DFT (r2SCAN) gives an O atom (bonded to 3 Ga; 3.29 Å from the defect) at an O vacancy holding one H (charge -1; as H on metal; the missing O was bonded to 2 Ga and 1 Zn; nearest metals Ga at 1.2 Å, Ga at 1.8 Å, Zn at 2.5 Å, Ga at 3.3 Å and Ga at 3.3 Å) in non-crystalline Ga-Zn oxide of metal composition Ga:Zn = 5:1 (remark: not checked against measurements; a learned potential made the glass; metals trap two of the electrons, and in HSE06 such forms are almost never as stable as charge +1; without the cell's charged background, about 0.2 eV higher per unit of positive charge; with the core hole its sign may differ) an initial-state oxygen 1s core-electron binding energy minus its mean value in the film without defects of -0.15 eV and a ΔEB(O 1s, initial state) with respect to the same site in the defect-free cell of -0.35 eV. ωB97M-V//PBE0-D3(BJ) predicts that the gas-phase reaction ZnMe(OH) → Zn(OH) + Me (remark: this method missed its lab check) has an enthalpy of bond dissociation at 298 K of 319.9 kJ/mol, a free energy change ΔG for the reaction at 298 K, 1 bar of 279 kJ/mol, a free energy change ΔG for the reaction at 500 K, 1 bar of 249 kJ/mol and a free energy change ΔG for the reaction at 700 K, 1 bar of 220 kJ/mol. DFT (PBEsol) predicts that a Ge atom occupying a Ni lattice site in fluorite-type nickel disilicide (remark: not checked against measurements) has a ΔEf at a hydrostatic volume change ΔV/V0 = -1.5% of 224 meV, a ΔEf at a hydrostatic volume change ΔV/V0 = +1.5% of -219 meV, a formation energy shift under -2% in-plane biaxial strain on (001) of 307 meV, a formation energy shift under +2% in-plane biaxial strain on (001) of -19 meV, a ΔEf at -1% strain under uniaxial stress along [100] of 42 meV and a ΔEf at +1% strain under uniaxial stress along [100] of -8 meV. B2GP-PLYP-D3(BJ)//ωB97X-D3(BJ) gives the gas-phase dissociative electron attachment e⁻ + Si(NMe2)2(NEtMe) → Si(NMe2)(NEtMe) + NMe2⁻ (remark: not checked against measurements) an Eth (thermochemical, 0 K) of 1.55 eV. ωB97M-V/SMD//B3LYP-D4 with 12 explicit outer waters gives the aqueous-phase conversion of [WO3(OH)]⁻ to [WO2(C4H4O6)(OH)]⁻ by C4H6O6 with release of H2O (ligand, in any protonation state: L-tartrate) (remark: not checked against measurements, and ωB97M-V/SMD's mean absolute error on binding constants is 1.8 log units) a common logarithm of the reaction equilibrium constant at 25 °C of 8.0 and a ΔrG⦵(25 °C) of -45.9 kJ/mol. G0W0@r2SCAN + r2SCAN+rVV10 relaxation energies predicts that a La atom occupying a Mo lattice site in 2H-molybdenum(IV) selenide (remark: less sure for a partly filled d or f shell; a charge may not be stable; not converged with the cell's size; not checked against measurements) has a (2−/3−) triple acceptor level above the valence band of 1.19 eV. PBEsol ΔSCF on HSE06 geometries gives an Al atom (bonded to 1 H at 1.66 Å and 5 O at 1.84 to 2.23 Å; bonded to the added H; 2.0 Å into the amorphous Al2O3 from the interface) at interstitial H (charge -1; 1.5 Å into the amorphous Al2O3 from the interface) in a stack of amorphous Al2O3 on amorphous SiO2 (remark: atoms' shifts narrowly missed their lab check; one small model of the interface; the frozen core made Al's shifts 12% off in test molecules) an Al 2p binding energy shift relative to the average inside the defect-free amorphous Al2O3 of -0.58 eV, an initial-state component of the Al 2p binding-energy shift, referenced to the average peak position inside the pristine a-Al2O3 of -0.42 eV and a screening contribution to the Al 2p binding-energy shift with respect to the average inside the a-Al2O3 without the defect of -0.16 eV. LAK on r2SCAN geometries predicts that an O atom (bonded to 4 Ga; to 3 Ga without the defect; 3.63 Å from the defect) at interstitial H (charge -1; as H on metal; nearest metals Ga at 1.7 Å, Ga at 1.8 Å, Ga at 2.3 Å, Ga at 2.8 Å and In at 3.3 Å) in non-crystalline In-Ga oxide of metal composition In:Ga = 1:5 (remark: such values missed their lab check; a learned potential made the glass; usually not the lowest form at this charge) has a ¹⁷O C_Q of 1.98 MHz. r2SCAN ΔSCF on r2SCAN+rVV10 geometries gives a C atom (in CH3; bonded to 3 H, and to Ir of the surface; one of 2 alike) of reacted InMe3 (split into CH3In (on Ir) and 2 × CH3 (on Ir)) on Ir(111) surface with a 1/4 ML (2×2) oxygen overlayer in fcc hollow sites (θ = 0.98 nm⁻²) (remark: its lab check passed, but had no case like this; other products may be lower) a binding energy of the C 1s photoemission line (zero at the Fermi level, calibrated using one measured line) of 282.78 eV. PBEsol ΔSCF on r2SCAN+rVV10 geometries gives a C atom (bonded to 2 O and C) of intact adsorbed EtCOOH on (111)-oriented CoSi2 with a bare surface ending in the atomic planes Si, Co, Si (θ = 0.91 nm⁻²) (remark: not checked against measurements; at best metastable, as a reacted form is lower) a C 1s binding energy shift relative to C bonded to 2 O and C in gas-phase propionic acid, after adding the work function of the adsorbate-free surface of -2.11 eV. DFT (r2SCAN) predicts that a Ga atom (bonded to 4 O; 3.36 Å from the defect) at an O vacancy (charge +2; the missing O was bonded to 1 In and 3 Zn; nearest metals Zn at 2.1 Å, In at 2.2 Å, Zn at 2.7 Å, Zn at 2.8 Å and Ga at 3.3 Å) in amorphous InGaZnO4 of low density (5.53 g/cm³) (remark: not checked against measurements; a learned potential made the glass; without the cell's charged background, about 0.2 eV higher per unit of positive charge; with the core hole its sign may differ) has an initial-state gallium 1s core-electron binding energy minus its mean value in the film without defects of 0.14 eV and a ΔEB(Ga 1s, initial state) with respect to the same site in the defect-free cell of -0.18 eV. DFT (PBEsol) predicts that scandium trialuminide [Pm-3m, cubic] (L12 structure) has a lattice parameter a of 4.073 Å. In the lab, it shows a = 4.103 Å (L12 ordered cubic, 300 K). r2SCAN-D4//ωB97X-D3(BJ) predicts that the gas-phase dissociative ionization e⁻ + W(NtBu)(NMe2)2 → W(NtBu)(NMe2)⁺ + NMe2 + 2 e⁻ (remark: not checked against measurements; a ground state's spin is unsure) has an Eth (thermochemical, 0 K) of 9.89 eV. CCSD(T)//ωB97X-D3(BJ) gives gaseous Si(NH2)2 (name: diamidosilicon) (remark: not checked against measurements) an IE_v of 8.84 eV and an adiabatic ionization energy (AIE) of 8.28 eV. hybrid DFT (HSE06) gives Au on Si's site in ZrSiO4 [I41/amd] (remark: spin-orbit coupling matters here, and is left out; less sure for a partly filled d or f shell; the host's gap may be too narrow) a (2−/3−) triple acceptor level above the valence band of 4.04 eV and a (2−/3−) triple acceptor level below the conduction band of 2.41 eV. rev-vdW-DF2 gives Pt_Mo in the outermost atomic layer of Mo(110) (remark: this method missed its lab check on pure metals) an E_f(Pt_Mo) with respect to solid Pt and Mo of -0.93 eV and a segregation energy ΔE_seg referenced to a like site 4.4 Å beneath the surface (negative values favour this site) of -1.27 eV. r2SCAN-D4//ωB97X-D3(BJ) predicts that dissociative ionization of gaseous RhCl2(OH) into RhCl(OH) + Cl⁺ + 2 e⁻ by electron impact (remark: not checked against measurements; a ground state's spin is unsure) has an Eth (thermochemical, 0 K) of 15.73 eV. RPBE-D3//r2SCAN+rVV10 gives AlMe3 adsorbed on bare anatase TiO2(001) (adsorbed as the whole molecule, 0.78 per square nanometre) (remark: not checked against measurements; the real surface's reconstruction is left out; at best metastable, as a reacted form is lower in r2SCAN+rVV10; a bond of the surface opens) an adsorption energy with respect to half a free trimethylaluminum dimer of -1.72 eV. DFT (r2SCAN) predicts that an In atom (bonded to 5 O; to 6 O without the defect; 2.82 Å from the defect) at an O vacancy (charge +2; the missing O was bonded to 1 In and 2 Ga; nearest metals Ga at 1.7 Å, Ga at 2.1 Å, In at 2.8 Å, Zn at 3.0 Å and Ga at 3.4 Å) in amorphous 1:4:1 indium-gallium-zinc oxide (remark: not checked against measurements; a learned potential made the glass; without the cell's charged background, about 0.2 eV higher per unit of positive charge; with the core hole its sign may differ) has an initial-state indium 1s core-electron binding energy minus its mean value in the film without defects of -0.14 eV and a ΔEB(In 1s, initial state) with respect to the same site in the defect-free cell of -0.26 eV. rev-vdW-DF2 predicts that the reaction SiCl3N(CH3)2* → SiCl2N(CH3)2* + Cl* on Si-terminated ZrSi2(021) (axes c < a < b) has a dTS(Si-Cl), breaking bond of 2.17 Å, an abs(ν_imag) at the TS, rigid slab of 83 1/cm, a net Bader charge on the adsorbate in the activated complex of -0.24 e and a zero-point energy contribution to the forward activation barrier of -0.04 eV. rev-vdW-DF2 predicts that SiH2(NHtBu)2 adsorbed on Ru(0001), with a quarter layer of O in hcp hollows (2×2) (adsorbed as the whole molecule, 0.57 per square nanometre) (remark: at best metastable, as a reacted form is lower in r2SCAN+rVV10) has a shortest bond length between an H atom of the adsorbate and an Ru atom of the surface of 1.77 Å. rev-vdW-DF2//r2SCAN+rVV10 gives HfCl4 adsorbed on a full inhibitor layer of ethanethiol (bound by EtSH → C2H5S* + ½ H2; 6.1 per nm²), less one molecule per cell, on bare W(110) (1.48 nm² cell) (remark: not checked against measurements; it binds more strongly between the inhibitors) a molecular E_ads, negative for exothermic adsorption of -0.34 eV. HISS gives a defect pair of a P atom occupying a Si lattice site and H at an interstitial site in 4H-carborundum (Si site with quasi-cubic stacking, spin magnetic moments of 0 μB in the +2 charge state and 1 μB in the +1 charge state, with the +1 state in a metastable atomic configuration) (remark: one charge is never the lowest (negative U); it has rearranged away from the named sites; the pair isn't bound at some charges; one vibration describes it poorly; from an extrapolated curve; such values missed their lab check) a HR factor, q = +1, starting at the q = +2 geometry of 18. rev-vdW-DF2 predicts that H2S adsorbed on bare θ-TaN(0001), ending in Ta (adsorbed as the whole molecule, 1.12 per square nanometre) (remark: the same calculation in r2SCAN+rVV10 missed its lab check; the surface is metastable, as it has a lower form; at best metastable, as a reacted form is lower in r2SCAN+rVV10) has a ΔE_ads (negative means binding) of -1.57 eV.